DFT results

compound  symmetry  system  theory  remark  result  expt.
Na2SrPbBr6  R3  -  r²SCAN  -  static dielectric constant 8.3  -
K4HCl2Br  P2/m  -  r²SCAN  -  mass per unit volume 2.057 g/cm³; average nearest-neighbour interatomic distance 3.108 Å; unit cell dimension a 7.695 Å; b lattice parameter 4.445 Å; length of lattice vector c 7.711 Å; interaxial angle β in the conventional cell 109.4 deg  -
ordered Mg0.5Zn0.5O  R3m  +2.4% equibiaxial strain in (10-10)  r2SCAN0  -  theoretical minimum direct energy gap 4.273 eV  Mg0.5Zn0.5O (alloy, P63mc): band gap = 4.5 eV (film)
MgSnN2  P3m1  -  LDA (VWN)  -  theoretical bandgap energy 0.00 eV  MgSnN2 (alloy, Fm-3m): band gap = 2.3 eV
Nb2WZn  P4/mmm  -  HSE06  -  density of electronic states g(E) within roughly 0.2 eV on either side of the Fermi level 0.266 states/eV per atom; average Fermi velocity 4.632 10⁵ m/s; G_VRH 85.13 GPa; polycrystalline Young's modulus (Hill) 222.4 GPa; single-crystal elastic constant C11 330.0 GPa; single-crystal elastic constant C12 148.7 GPa  -
ordered ScTe0.5Se0.5  P-6m2  -  r²SCAN  -  (ρλ)_ab 27.00 10⁻¹⁶ Ω m²; c-axis resistivity–mean free path product 18.89 10⁻¹⁶ Ω m²  -
MnGa4  Im-3m  +1% biaxial strain in the (111) plane  HSE06  -  density of electronic states g(E) within roughly 0.4 eV on either side of the Fermi level 0.246 states/eV per atom; largest atomic spin magnetic moment 3.075 μB; E(ε) − E(0) 1.815 meV per atom; mean in-plane stress (negative in compression) 1.585 GPa  MnGa4 (Im-3m): ordered moment = 0.8 μB (for Mn, at 1.5 K, by neutron powder diffraction, on a polycrystal)
ZrAgPdAl  I-4m2  in the ZrRhPdAl lattice  HSE06  -  theoretical bandgap energy 0.00 eV  -
ordered Sn0.125Ge0.875  P3m1  -  r²SCAN  -  minimum optical phonon frequency ω_min at the Γ point (imaginary modes negative) 44.42 cm⁻¹; mean phonon thermal conductivity κ_ph at a temperature of 300 K 28.02 W/(m·K); κ_ph(300 K) perpendicular to the c axis 31.60 W/(m·K); c-axis lattice thermal conductivity at 300 K 20.88 W/(m·K); mean κ_lat of the monoisotopic crystal at T = 300 K 31.11 W/(m·K)  Sn0.125Ge0.875 (alloy, Fd-3m): thermal conductivity = 5.2 W/(m K) (film, 700 nm, 295 K, Raman thermometry)
KIrS2  P3m1  -  PET-OMat-S (machine-learned potential)  without LO-TO splitting  maximum zone-center phonon frequency (no LO-TO splitting) 340 cm⁻¹  -
Ir2InPb  P4/mmm  in the Ir2InGa lattice  r²SCAN  without LO-TO splitting  maximum zone-center phonon frequency (no LO-TO splitting) 236 cm⁻¹  -
Pd2CdCu3  P4/mmm  -  r²SCAN  -  theoretical bandgap energy 0.00 eV  -
PdTe2  Pa-3  -  r²SCAN  -  compression modulus 77 GPa  PdTe2 (trigonal layered CdI2-type, P-3m1): bulk modulus = 62.9 GPa (powder, 300 K, high-pressure XRD)
GaAlS2Se  Cm  +1% biaxial strain in the (100) plane  rVV10  -  theoretical minimum direct energy gap 1.616 eV  -
Ag3TaTe4  P-43m  -  PBEsol  -  single-crystal elastic constant C44 8.82 GPa; Hill-averaged Poisson ratio 0.286; polycrystalline P-wave velocity 2.353 km s⁻¹; transverse acoustic velocity v_T in polycrystalline form 1.288 km s⁻¹; elastic Debye temperature θ_D 135.5 K  -
AlB2-type NbB2  P6/mmm  -0.8% biaxial strain in the (10-10) plane  MS2  -  density of electronic states g(E) within roughly 0.2 eV on either side of the Fermi level 0.335 states/eV per atom; average Fermi velocity 8.541 10⁵ m/s; E(ε) − E(0) 2.583 meV per atom; mean in-plane stress (negative in compression) -5.427 GPa  -